PBEsol predicts that the (112) surface of LiPt4CuZnAl (P4/mmm) has a work function φ of 4.85 eV. r2SCAN gives Si₄Te₅Se₃ (I4̄) a formation energy of -0.23 eV/atom. r²SCAN+rVV10 gives Ba₆Bi₄O (P4/mnc) a theoretical bandgap of 0.17 eV. r2SCAN gives LiRh₆In₅ (Immm) an average volume per atom of 16.0 A^3/atom. an estimate of Ce³⁺'s light (r²SCAN+U ΔSCF and a learned potential's force constants) predicts that LaLuB2O6 (P21/c) has an estimated Stokes shift of the Ce³⁺ emission of 0.30 eV and an est. emission FWHM per band (Ce³⁺ doublet, 300 K) of 228 meV. r2SCAN gives W (Pm-3n) (no spin) a formation energy of 0.11 eV/atom. r²SCANh gives AuZn₁₆Ge₈Si₈As₃₁ (P1) a theoretical bandgap of 0.94 eV. r2SCAN gives YTiSiH (P4/nmm) a crystallographic density Dx of 4.36 g/cc, a cohesion energy of 4.73 eV/atom and a DOS at EF of 0.28 per eV per atom.